## SnIrS4 (C2/m)
r²SCAN+rVV10 results
energy of formation: -0.4 eV per atom

## tetragonal Th₂MnN₄ (I4/mmm)
GGA-PBEsol results
bulk modulus: 232 GPa

## rhombohedral SnRu₃NbSb₃(10-11) surface (R3)
r²SCAN+rVV10 results
surface energy: 0.9 J/m²

## Nb7V2O9 (P4/mmm)
r²SCAN results
bulk modulus: 241 GPa

## tetragonal Pd₂O₅S (I4₁/a)
r²SCAN results
energy of formation: -0.9 eV per atom

## monoclinic MgSc₂GeP₄ (P2₁/m)
r²SCAN+rVV10 results
net moment: 0.0 μB per atom

## trigonal Nb₁₃B₂N₅(10-10) surface (P3)
r²SCAN results
surface energy: 2.8 J/m²

## triclinic NiYO₃ (P1)
r²SCAN results
volume: 12 Å³ per atom

## monoclinic BiLaSbO₆ (C2/c)
r²SCAN+rVV10 results
energy of formation: -2.1 eV per atom

## tetragonal Mn₂NbHf (I4/mmm)
r²SCAN results
shear modulus: 69 GPa
Young's modulus: 172 GPa

## tetragonal La₂Ge (I4/mmm)
r²SCAN results
density: 6.37 g/cm³
cohesive energy: 4.64 eV/atom
states at Fermi level: 0.875 per eV per atom

## trigonal PtCuSe₂ (P3m1)
r²SCAN+rVV10 results
volume: 19 Å³ per atom

## orthorhombic Fe₂Tl₂Cl₇ (Imma)
r²SCAN+U+rVV10 results
energy of formation: -1.1 eV per atom

## rhombohedral Nb₃TiO₆ (R-3)
r²SCAN+U results
density: 5.36 g/cm³
energy above competing phases: -42 meV/atom

## cubic ReV₂O₇ (Pa-3)
HSE results
largest atomic moment: 1.23 μB
magnetisation: 0.00 T

## Sr5P2O2 (Pbam)
r²SCAN results
net moment: 0.0 μB per atom

## tetragonal Mn₂HfH₂ (I-4)
r²SCAN results
energy of formation: -0.2 eV per atom

## KMnP (P63/mmc)
HSE results
calculated least direct gap: 1.65 eV

## Mn2WO7 (P21/c)
r²SCAN+U+rVV10 results
energy of formation: -1.9 eV per atom

## FeSi (Pm-3m)
r²SCAN results
bulk modulus: 273 GPa
expt.: bulk modulus = 225 GPa (powder, experimental equation of state to 67 GPa)

## CaBi2SiO6 (P21/c)
r²SCAN+rVV10 results
volume: 14 Å³ per atom

## FeGa (P4/mmm)
r²SCAN results
shear modulus: 75 GPa
Young's modulus: 191 GPa

## β-SrBr₂
SCAN results
net moment: 0.0 μB per atom

## cubic Nb₂BaKO₆(100) surface (Fm-3m)
r²SCAN results
surface energy: 1.1 J/m²

## tetragonal TiLiO₂ (I4₁/amd)
r²SCAN results
volume: 9 Å³ per atom

## Ag4P3 (P-1)
r²SCAN+rVV10 results
volume: 18 Å³ per atom

## monoclinic Se₂Br (C2/m)
r²SCAN+rVV10 results
density: 4.74 g/cm³
cohesive energy: 2.34 eV/atom

## TaMn (Pm-3m)
r²SCAN results
volume: 14 Å³ per atom

## orthorhombic ZnSr₂SiS₅ (Pnma)
r²SCAN results
density: 3.37 g/cm³
energy above competing phases: 115 meV/atom
cohesive energy: 4.24 eV/atom

## orthorhombic VTiN₂(101) surface (Pmmn)
r²SCAN results
surface energy: 2.0 J/m²

## orthorhombic Ga₂Ge (Pmna)
r²SCAN results
energy of formation: 0.1 eV per atom

## orthorhombic Mo₅N₄ (Cmmm)
r²SCAN results
density: 8.48 g/cm³
cohesive energy: 5.68 eV/atom
states at Fermi level: 0.47 per eV per atom